Measurements on Ca2AsI (R-3m) find a volume of 31.10 Å³/atom (diffraction). According to r2SCAN+rVV10, Ca2AsI (R-3m) has a volume of 30.4 Å³/atom.